Computed values

Calculations on HfCuRhIn (#216) with SG4 yield a formation energy of -0.46 eV per atom. With DFT-PBEsol, we obtain for La2InTe (#123) a formation energy of -0.96 eV per atom. With SevenNet-l3i5 (machine-learned potential), we obtain for LiScPb2O6 (#146) a formation energy of -1.68 eV per atom. With DFT-HSE06, we obtain for ZnGaNO (Pca21) a formation energy of -1.05 eV per atom. With GAM, we obtain for Co2TiAl (P4/mmm) a formation energy of -0.41 eV per atom. As measured, Co2TiAl (Fm-3m) has a formation enthalpy of -220 kJ/mol, or -0.57 eV/atom (powder, 298 K, high-temperature direct synthesis calorimetry). Calculations on ZnHfN2 (#156) with DFT-r2SCAN yield a formation energy of -1.25 eV per atom. Calculations on HfCuGa (#187) with optB88-vdW yield a formation energy of -0.38 eV per atom. With DFT-PBEsol, we obtain for Ba4HfGe3O12 (#123) a formation energy of -2.56 eV per atom. With SCAN, we obtain for InYO2 (R-3m) (remark: doubtful: it includes the strain energy of another functional's geometry) a formation energy of -1.87 eV per atom. Calculations on WPt4 (I4/m) with PET-OMat-S (machine-learned potential) yield a formation energy of -0.30 eV per atom. Calculations on Zn5S4Se (#44) with PET-OMat-S (machine-learned potential) yield a formation energy of -0.79 eV per atom. Calculations on Cs3Li3P2 (R-3m) with PET-OMat-S (machine-learned potential) yield a formation energy of -0.43 eV per atom. Calculations on Co2AuSi2 (P4/mbm) with LAK (remark: doubtful: it includes the strain energy of another functional's geometry) yield a formation energy of 0.03 eV per atom. Calculations on Ti6MoAlC4 (P-6m2) with PET-MAD-S 1.6 (machine-learned potential) yield a formation energy of -0.79 eV per atom. With DFT-HSE06, we obtain for Ga2Se5 (I4/m) a formation energy of -0.44 eV per atom. Calculations on WTlOI3Br (#8) with rVV10 yield a formation energy of -1.04 eV per atom. Calculations on AgCuZn4 (#123) with DFT-PBEsol yield a formation energy of 0.12 eV per atom. Calculations on Sc2Ti4O11 (#12) with optPBE-vdW yield a formation energy of -3.35 eV per atom. With DFT (LDA), we obtain for SrIr2In2 (#139) a formation energy of -0.33 eV per atom. Calculations on TiRh2Al (#139) with DFT-r2SCAN yield a formation energy of -1.08 eV per atom. With DFT-r2SCAN, we obtain for Sr3Cu2O5 (Immm) a formation energy of -2.15 eV per atom. With DFT (LDA), we obtain for Ti4InN2S (#187) (remark: doubtful: it includes the strain energy of another functional's geometry) a formation energy of -1.64 eV per atom. Calculations on Na2HgSiS3Te (Cm) with DFT-HSE06 yield a formation energy of -0.77 eV per atom. Calculations on AgNaCu2Se2 (#164) with DFT-r2SCAN yield a formation energy of -0.44 eV per atom.